First-principles data

Li₅AgAs₂ (R3m) by r²SCAN+rVV10 => volumetric mass density 4.11 g/cm3, signed distance to the hull of all other phases (positive above) 37 meV per atom, energy of cohesion 2.82 eV per atom
Th₂O₃F₂ (Cmmm) by r2SCAN meta-GGA => heat of formation -4.15 eV per atom
TaBO₄ (tantalum borate) (I4₁/a) by DFT (PBE) => net magnetic moment μ 0.00 μ_B/atom
Fe₇Rh (Im3̄m) by r2SCAN meta-GGA => net magnetic moment μ 2.51 μ_B/atom
AlAsO3 (P-31m) by HSE06 hybrid DFT => calculated smallest direct band-gap energy E_g,dir 5.94 eV
NiTeCl (P4₂/mmc) by r2SCAN meta-GGA => heat of formation -0.54 eV per atom
KPbBr3 (Cmcm) by r²SCAN+rVV10 => volumetric mass density 4.76 g/cm3, signed distance to the hull of all other phases (positive above) 10 meV per atom, energy of cohesion 3.13 eV per atom
Y4Ge2BrCl3 (Pmm2) by HSEsol => net magnetic moment μ 0.00 μ_B/atom
NbRhSn (F-43m) by r²SCAN+rVV10 => V/N 19.4 Å3/atom; vs measured: volume 19.21 Å³/atom (diffraction)
Yb₂YF₇ (C2/c) by r²SCANh => heat of formation -4.26 eV per atom
TaWSeS₃ (Pm) by r²SCAN+rVV10 => heat of formation -0.98 eV per atom
VCrH₂ (R3̄m), no spin by r2SCAN meta-GGA => K_0 234 GPa
MgRuIrSb (P4/nmm) by r2SCAN meta-GGA => V/N 15.5 Å3/atom
ordered RbBa₀.₅Ca₀.₅Br₃ (Fm3̄m) by r²SCAN+rVV10 => heat of formation -2.16 eV per atom
TiTa4As3P2 (P63/mmc) by r2SCAN meta-GGA => shear modulus of elasticity 116 GPa, Young's modulus 286 GPa
RbCuCl3 (C2/c) by r2SCAN meta-GGA => net magnetic moment μ 0.00 μ_B/atom
VOF₂ (vanadium oxydifluoride) (Fdd2) by DFT (PBE) => heat of formation -2.67 eV per atom
AgTaF₆ (silver hexafluorotantalate) (P4₂/mcm) by r2SCAN meta-GGA => net magnetic moment μ 0.00 μ_B/atom
GdYbON (R3m) by r2SCAN meta-GGA (remark: the magnetic order is undecided) => net magnetic moment μ 1.73 μ_B/atom
NaAlSe₂ (I4/mcm) by r²SCANh => calculated smallest direct band-gap energy E_g,dir 3.83 eV, volumetric mass density 3.74 g/cm3, signed distance to the hull of all other phases (positive above) 24 meV per atom
RbNa₂Zn₃As₃ (P4/nmm) by HSE06 hybrid DFT => calculated smallest direct band-gap energy E_g,dir 1.04 eV
NaLuO₂ (Fd3̄m) by r²SCAN+rVV10 => V/N 12.8 Å3/atom
NaMgAs (P4/nmm) by HSEsol => V/N 22.6 Å3/atom; vs measured: volume 23.26 Å³/atom (diffraction)
sulvanite-type copper tantalum selenide by r2SCAN meta-GGA => optical dielectric constant calculated with r2SCAN 6.58